Calculated properties

DFT-LDA gives LaNiSi$_{2}$ (space group Cmcm, #63) an average volume per atom of 17.1 Å3/atom.
r²SCAN predicts that Pd$_{2}$Sc$_{2}$O$_{7}$ (space group Fd$\bar{3}$m, #227) has an average volume per atom of 10.7 Å3/atom.
r2SCAN+rVV10 predicts that Hf3TiGe7TcF32 (space group P1) has an average volume per atom of 14.2 Å3/atom.
r²SCAN predicts that RuAs (space group Pm-3m) has an average volume per atom of 14.3 Å3/atom.
r²SCAN gives RbUN$_{2}$F (space group P4/mmm, #123) an average volume per atom of 16.6 Å3/atom.
r²SCAN gives MgGa$_{2}$SiP$_{4}$ (space group Pmn2$_{1}$, #31) an average volume per atom of 20.6 Å3/atom.
HSE06+D3 gives Bi3Ga2RhO9 (space group P-3) an average volume per atom of 14.1 Å3/atom.
r2SCAN+D4 predicts that α-germanium monoselenide (space group Pnma, #62) has an average volume per atom of 23.9 Å3/atom. As measured, it has a volume of 22.57 Å³/atom (diffraction).
r²SCAN predicts that Y$_{4}$Pd$_{3}$ (space group I$\bar{4}$3d, #220) has an average volume per atom of 24.1 Å3/atom.
r²SCAN predicts that BaZr$_{4}$Ti$_{22}$Tc$_{24}$ (space group P4/mmm, #123) has an average volume per atom of 16.7 Å3/atom.
r²SCAN predicts that Li2Ca2SiTe (space group Pmc21) has an average volume per atom of 23.2 Å3/atom.
r²SCAN predicts that CoSi$_{4}$ (space group I4$_{1}$/amd, #141) has an average volume per atom of 13.9 Å3/atom.
r2SCAN+rVV10 predicts that ZnBe$_{4}$Se$_{5}$ (space group C2, #5) has an average volume per atom of 18.1 Å3/atom.
r²SCAN predicts that NaNi$_{7}$Mo$_{8}$O$_{32}$ (space group P1, #1) has an average volume per atom of 10.7 Å3/atom.
r2SCAN+rVV10 gives Na$_{18}$Mg$_{18}$RhSnBi$_{16}$ (space group P4mm, #99) an average volume per atom of 28.0 Å3/atom.
DFT-LDA gives Sb$_{7}$Te (space group P3m1, #156) an average volume per atom of 30.1 Å3/atom.